CuVO3 (Cmcm)
functional: GGA-PBEsol
lowest optical phonon at the zone centre (negative if imaginary): -103.1 cm⁻¹

TiCu (Cmmm)
functional: SOGGA
formation energy: -0.06 eV/atom
measured: TiCu (P4/nmm): formation enthalpy = -22.2 kJ/mol, or -0.115 eV/atom (powder, calorimetry)

BiCs<sub>2</sub>ScTe<sub>4</sub> (P2/m, No. 10)
functional: AM05
volume: 37.8 Å³/atom

Co<sub>2</sub>GeMn (Fm-3m, No. 225), -3% biaxial strain in the (001) plane
functional: PET-OMat-S (machine-learned potential)
lowest optical phonon at the zone centre (negative if imaginary): 209.9 cm⁻¹

HfMnRu2 (P4/mmm)
functional: MACE-MPA-0 (machine-learned potential)
elastic constant C44: 115.7 GPa
Poisson's ratio (Hill average): 0.269
longitudinal speed of sound in a polycrystal: 5.443 km/s
transverse speed of sound in a polycrystal: 3.059 km/s
elastic Debye temperature: 408.7 K

CdSe (R3m)
functional: AM05
volume: 28.6 Å³/atom
measured: CdSe (P63mc): volume = 28.05 Å³/atom (diffraction)

As<sub>3</sub>BIn<sub>3</sub>Sb (R3m, No. 160)
functional: r²SCAN
density of states within about 0.2 eV of the Fermi level: 0.023 states/eV per atom

BaSr (P6<sub>3</sub>/mmc, No. 194)
functional: HISS+SOC
density of states within about 0.2 eV of the Fermi level: 1.185 states/eV per atom

I<sub>2</sub>KTl (R3m, No. 160)
functional: DD-r2SCANH
computed smallest direct gap: 4.663 eV

N<sub>6</sub>NbTa<sub>5</sub> (P-6, No. 174)
functional: PET-OMAD-S (machine-learned potential)
remark: without LO-TO splitting
highest zone-center phonon frequency: 705 cm-1

O<sub>2</sub>SSc<sub>2</sub> (P-3m1, No. 164)
functional: GGA-PBEsol
formation energy: -3.14 eV/atom
measured: O2SSc2 (hexagonal, P63/mmc): formation enthalpy = -1828 kJ/mol, or -3.789 eV/atom (298 K)

Zr2Ni2Sn (Cmmm), +1.5% biaxial strain in the (010) plane
functional: HSE
remark: without LO-TO splitting
highest zone-center phonon frequency: 244 cm-1

NiO2 (P63mc), +0.75% biaxial strain in the (0001) plane
functional: HSE06+D3
remark: without LO-TO splitting
highest zone-center phonon frequency: 710 cm-1

CdI<sub>6</sub>RhTl (P312, No. 149)
functional: r²SCAN
hole mass (harmonic mean over directions): 0.951 m_e

β-tin Ge
functional: GFN1-xTB (tight binding)
volume: 19.2 Å³/atom
measured: Ge (Fd-3m): volume = 22.64 Å³/atom (298 K, diffraction)

CoNi<sub>4</sub>Pd (P3m1, No. 156), +1.2% uniaxial strain along [11-20]
functional: PET-OMat-S (machine-learned potential)
lowest optical phonon at the zone centre (negative if imaginary): 63.96 cm⁻¹

Ca<sub>3</sub>MgO<sub>4</sub> (Cmmm, No. 65)
functional: r²SCAN
static dielectric constant: 17.6
measured: Ca3MgO4 (alloy, Fm-3m): static permittivity = 10 (film, 15 nm, capacitance-voltage)

GaGeSb (P-3m1)
functional: GGA-PBEsol
elastic constant C33: 108.0 GPa
elastic constant C44: 29.06 GPa
Poisson's ratio (Hill average): 0.261
Vickers hardness (empirical estimate): 4.661 GPa
longitudinal speed of sound in a polycrystal: 4.181 km/s
transverse speed of sound in a polycrystal: 2.378 km/s

TaIr (Pnma)
functional: r²SCAN
formation energy: -0.63 eV/atom

Al<sub>4</sub>InP<sub>5</sub> (R3m, No. 160), +1% biaxial strain in the (0001) plane
functional: GGA-PBEsol
computed band gap: 1.09 eV

CdTe (Pmmn, No. 59)
functional: HSE
computed smallest direct gap: 1.560 eV
measured: CdTe (F-43m): band gap = 1.4 eV (p-type electrode)

BW (P2<sub>1</sub>/m, No. 11)
functional: r2SCAN+rVV10
volume: 10.3 Å³/atom
measured: BW (I41/amd): volume = 10.27 Å³/atom (diffraction)

CoMoSi (P-62m, No. 189)
functional: MACE-MPA-0 (machine-learned potential)
lowest optical phonon at the zone centre (negative if imaginary): 107.5 cm⁻¹

rhombohedral Al<sub>4</sub>C<sub>3</sub> (R-3m, No. 166), -0.5% uniaxial strain along [1-100]
functional: GGA-PBEsol
volume: 11.4 Å³/atom
measured: unstrained Al4C3 (R-3m): volume = 11.42 Å³/atom (diffraction)